1. violarite (FeNi2S4) in Fd-3m, cubic, ε_biax = -0.75% in the (111) plane: CHGNet 0.3.0 (machine-learned potential) volume 15 Å^3/atom; vs experimental value: unstrained FeNi2S4 (Fd-3m): volume 15.14 Å³/atom (diffraction)
2. SnBi2S2Te2 in I-4m2, tetragonal: PET-MAD-S 1.6 (machine-learned potential) volume 30 Å^3/atom
3. KTlAl2F8 in Cmmm, orthorhombic: PET-MAD-S 1.6+D3(BJ) (machine-learned potential) volume 13 Å^3/atom
4. ordered ZnS0.5Se0.5 in P-4m2, tetragonal: GGA-PBE volume 22 Å^3/atom
5. ordered Mg0.75Zn0.25O in R-3m, rhombohedral, 6 GPa: GGA-PBEsol volume 9 Å^3/atom
6. FeNiB2 in Pmc2_1, orthorhombic: WC volume 8 Å^3/atom
7. Cs2Au2Br5Cl in Fmm2, orthorhombic, ε_biax = -1.5% in the (001) plane: GGA-PBE volume 36 Å^3/atom
8. TiGeO4 in Cmmm, orthorhombic, ε_biax = -1% in the (100) plane: GGA-PBE volume 10 Å^3/atom